Simulation summary

When marcasite-type As2Ru is calculated with SCAN, the formation energy from the elements is -0.48 eV per atom. We ran LAK on half-Heusler BiErPd and found that its formation energy from the elements is -0.85 eV per atom. When C15 Al2Ca (Fd-3m, no. 227) is calculated with MACE-MPA-0 (a learned potential that was trained on PBE), at its own relaxed structure and not DFT's, the formation energy from the elements is -0.34 eV per atom. Measurements on it find a formation enthalpy of -100 kJ/mol. We ran vdW-DF2 on scheelite-type F4GdLi and found that its formation energy from the elements is -4.04 eV per atom. We ran revPBE+D3 on cotunnite-type Br2Pb (Pnma, no. 62) and found that its formation energy from the elements is -0.94 eV per atom. In the lab, it shows a formation enthalpy of -66.2 kcal/mol (PbCl2 type, 298 K). We ran r2SCAN-L on B1 CTa and found that its formation energy from the elements is -0.61 eV per atom. In the lab, it shows a formation enthalpy of -34 kcal/mol (298 K). We ran r²SCAN on antimonselite (Sb2Se3) and found that its formation energy from the elements is -0.29 eV per atom. In experiments on Sb2Se3 (Pnma), the formation enthalpy is -128.7 kJ/mol (298.15 K). When 1T-S2Ti (P-3m1, no. 164) (r2SCAN+rVV10 optimized structure) is calculated with RPA (remark: from hcp Ti), the formation energy from the elements is -1.41 eV per atom. Measurements on it find a formation enthalpy of -407.1 kJ/mol (hexagonal, 298 K). We ran PET-OMATPES (a learned potential that was trained on r2SCAN), at its own relaxed structure and not DFT's on Au2Y (I4/mmm, no. 139) and found that its formation energy from the elements is -0.93 eV per atom. Experimentally, Au2Y (I4/mmm) has a formation enthalpy of -253.8 kJ/mol (high-temperature direct synthesis calorimetry). We ran PET-OMat (a learned potential that was trained on PBE), at its own relaxed structure and not DFT's on α-CW and found that its formation energy from the elements is -0.13 eV per atom. Measurements on it find a formation enthalpy of -37.7 kJ/mol (298 K). When γ-CsPbI3 (Pnma) is calculated with r2SCAN-L, the formation energy from the elements is -1.16 eV per atom. When it is measured, the formation enthalpy is -538.9 kJ/mol (solution calorimetry in DMSO). We ran optB88-vdW on Cu2Sb-type Mn2Sb and found that its formation energy from the elements is 0.07 eV per atom. Measurements on it find a formation enthalpy of -27.6 kJ/mol, or -0.09535 eV/atom (powder, 298 K, high-temperature direct synthesis calorimetry).